Computed values

We ran r²SCAN on SrV₃NSe₄ in C2/m, no. 12 and found that its volume per atom is 20.4 Å³/atom.
We ran r2SCAN+U on Ga₃MoO₆ in Cm, no. 8 and found that its volume per atom is 11.2 Å³/atom.
When B₂₉P in P1, no. 1 (spin-unpolarized) is calculated with r²SCAN, the volume per atom is 7.7 Å³/atom.
We ran r²SCAN on Mg2Ga2O5 in C2/m and found that its volume per atom is 9.9 Å³/atom.
When AuV₃O₆ in Pmn2₁, no. 31 is calculated with r2SCAN+U, the volume per atom is 11.1 Å³/atom.
When Au5Ge3F in P1 is calculated with r²SCAN, the volume per atom is 19.4 Å³/atom.
When SrMn2GaAsO3 in I4mm is calculated with r²SCAN, the volume per atom is 14.4 Å³/atom.
When Ti₃Mo in Pm-3n, no. 223 is calculated with r²SCAN, the volume per atom is 16.7 Å³/atom.
When MnFeF₅ in P2₁/c, no. 14 is calculated with r2SCAN+U, the volume per atom is 13.1 Å³/atom.
When MnPoO₃ in R-3, no. 148 is calculated with r2SCAN+U, the volume per atom is 14.8 Å³/atom.
We ran r2SCAN+rVV10 on Mn2Te2Se in P-1 and found that its volume per atom is 23.9 Å³/atom.
We ran rev-vdW-DF2 on Cu(SCN)2 in P-1 and found that its volume per atom is 17.0 Å³/atom. In the lab, it shows a volume of 17.25 Å³/atom (300 K, diffraction).